Calculated properties

HSE06 gives rhombohedral Sc2SeP (R-3m, rhombohedral) an E_f of -1.83 eV per atom.

PBEsol predicts that hexagonal Hf5TiS6 (P-62m, hexagonal) has a near-Fermi-level density of states (DOS, window half-width ≈ 0.4 eV) of 0.158 states/eV per atom.

SG4 predicts that tetragonal Sr4SnTe5 (I4/mmm, tetragonal) (ε_[001] = -1.5%, uniaxial) has an elastic strain energy of 2.458 meV per atom and a stress along the uniaxial loading direction (positive for tension) of -1.504 GPa.

PBEsol gives monoclinic Cd3HgZn2TeSe5 (Cm, monoclinic) (remark: doubtful: the gap is so narrow that the bands may be inverted) a CBM effective mass of 0.03 m_0.

r2SCAN gives monoclinic Pd2CuSn2 (C2/m, monoclinic) a lattice parameter a of 7.633 Å, a b-axis lattice constant of 4.416 Å, a unit-cell parameter c of 5.465 Å, a density ρ of 9.262 g/cm3, an average nearest-neighbor distance of 2.701 Å and a mean separation ⟨d⟩ between copper and its 6 closest neighbors of 2.700 Å.

r2SCAN gives rhombohedral NaTi2BiO6 (R3, rhombohedral) a density ρ of 5.987 g/cm3, an average nearest-neighbor distance of 1.964 Å, a lattice parameter a of 5.462 Å, a unit-cell parameter c of 13.64 Å and a mean separation ⟨d⟩ between titanium and its 6 closest neighbors of 1.985 Å. Experiment gives Na0.5Bi0.5TiO3 (alloy, rhombohedral perovskite, R3c) a density of 6.01 g/cm³ (ceramic, X-ray density, powder XRD Rietveld).

mBJ gives tetragonal K2CaMgP2 (P-4m2, tetragonal) a CBM effective mass of 0.31 m_0.

PBEsol gives NaCl-type magnesium telluride a mean atomic volume of 25.8 Å^3/atom. As measured, MgTe (P63mc) has a volume of 32.42 Å³/atom (diffraction).

SOGGA gives hexagonal VZr2 (P6/mmm, hexagonal) a bulk modulus B0 of 112 GPa.

r2SCAN predicts that Fr2MnI2Cl4 (I4/mmm) (+0.5% biaxial strain in the (001) plane) has a net magnetic moment μ of 0.33 μB per atom.

LAK predicts that orthorhombic V4CN3 (Pmm2, orthorhombic) has a mean atomic volume of 8.9 Å^3/atom.

Tersoff (force field) gives orthorhombic Ge2Si (Imm2, orthorhombic) (ε_[001] = -4.5%, uniaxial) an elastic strain energy of 15.11 meV per atom and a stress along the uniaxial loading direction (positive for tension) of -4.770 GPa.

HSE06 gives tetragonal CoCu8 (I4/mmm, tetragonal) (in the CoNi8 lattice) a net magnetic moment μ of 0.21 μB per atom.

HSE06 predicts that Lu2RhNi3 (R-3m) has a bulk modulus B0 of 142 GPa.

optB86b-vdW predicts that Ba3Sc4O9 (R-3) has a calculated energy band gap of 3.60 eV.

PET-OMat-S (machine-learned potential) gives orthorhombic Y2CuAg (Amm2, orthorhombic) an isotropic shear modulus μ (Hill approximation) of 12.64 GPa, an E_Hill of 35.54 GPa, a ν (Hill average) of 0.406, a longitudinal sound velocity vl (polycrystalline) of 3.582 km/s, a vt (polycrystal) of 1.425 km/s and a θD from the mean sound velocity of 168.3 K.

MS1 gives GeSi6C (R3m) a near-Fermi-level density of states (DOS, window half-width ≈ 0.2 eV) of 0.032 states/eV per atom.

PBEsol gives hexagonal LiSnAs (P6_3mc, hexagonal) a mean atomic volume of 21.7 Å^3/atom.

r2SCAN predicts that hexagonal BaLa (P-6m2, hexagonal) has a near-Fermi-level density of states (DOS, window half-width ≈ 0.2 eV) of 1.921 states/eV per atom, a free-carrier plasma energy averaged over all directions of 2.914 eV, an in-plane Drude plasma frequency of 2.888 eV, a c-axis Drude plasma frequency of 2.967 eV, a ⟨ρλ⟩ (orientational average) of 16.26 10⁻¹⁶ Ω m² and a ρ0λ within the basal plane of 17.57 10⁻¹⁶ Ω m².

rev-vdW-DF2 gives trigonal HfSn2C3 (P3m1, trigonal) a mean atomic volume of 16.3 Å^3/atom.

r2SCAN+D3(BJ) predicts that Ag2RaSiS4 (I-42m) has a CBM effective mass of 0.25 m_0.

r2SCAN gives orthorhombic ScInSe2 (Amm2, orthorhombic) a lowest optical phonon frequency at Γ (imaginary shown as negative) of 63.30 cm-1.

LDA predicts that rhombohedral CuGeSbTe (R3m, rhombohedral) (shear strain of +2.4% between the [0001] and [11-20] directions) has a near-Fermi-level density of states (DOS, window half-width ≈ 0.2 eV) of 0.214 states/eV per atom and an average vF of 4.988 10⁵ m/s.

HSE06 predicts that rhombohedral Mn2YBiO6 (R3, rhombohedral) has a largest on-site spin moment of 4.219 μB.